At the PET-OMAD-S (machine-learned potential) level, AgAl [Pm] (+3% biaxial strain in the (001) plane) shows a strain energy per atom of 10.46 meV per atom and a half-trace of the in-plane stress tensor (compression negative) of 3.197 GPa.
According to DFT-PBE, MoRuCuAl6 [I4mm] has a density of states N(E) averaged over approximately EF ± 0.2 eV of 0.394 states/eV per atom.
According to DFT-PBE, Ba2Hf2N3F3 [P-4m2] has a calculated density of 7.622 g cm⁻³, a mean nearest-neighbour distance of 2.302 angstrom, a cell length a of 4.251 angstrom, a c-axis lattice parameter of 8.807 angstrom and an average distance from the Hf site to its 6 nearest neighbors of 2.167 angstrom.
At the r²SCAN+rVV10 level, AlGaNAs [Cm] (Cm order with 56% unlike pairs) shows a density of states N(E) averaged over approximately EF ± 0.4 eV of 0.107 states/eV per atom.
At the DFT-PBEsol level, Sc2MgO4 [R3m] shows a harmonic average of the effective mass of holes over crystal directions of 0.992 mₑ.
In the lab, PtZr (Pm-3m) shows a volume of 18.13 Å³/atom (diffraction). According to MACE-MPA-0 (machine-learned potential), PtZr [Pm-3m] has a volume of 19 Å3/atom.
At the DFT-r2SCAN level, CoNi2Cu2 [R3m] (-1.5% biaxial strain in the (0001) plane) shows a volume of 11 Å3/atom.
According to DFT-PBEsol, Cs2SeBr6 [Fm-3m] (+2.4% uniaxial strain along [111]) has a strain energy per atom of 1.026 meV per atom and a stress along the uniaxial loading direction (positive for tension) of 0.427 GPa.
At the DFT-PBEsol level, Sr2BiTaO6 [Pmm2] shows a volume of 17 Å3/atom.
At the MACE-MPA-0 (machine-learned potential) level, BaCuO2 [Pmma] shows an elastic Debye temperature θD of 303.4 K.
At the LAK level, Hf3Nb5C2N6 [Amm2] (+1% biaxial strain in the (001) plane) shows a density of states N(E) averaged over approximately EF ± 0.4 eV of 0.312 states/eV per atom.
At the DFT-r2SCAN level, CsRbPtI6 [F-43m] (-2.4% biaxial strain in the (111) plane, other dimensions held) shows a calculated lowest direct bandgap of 0.581 eV.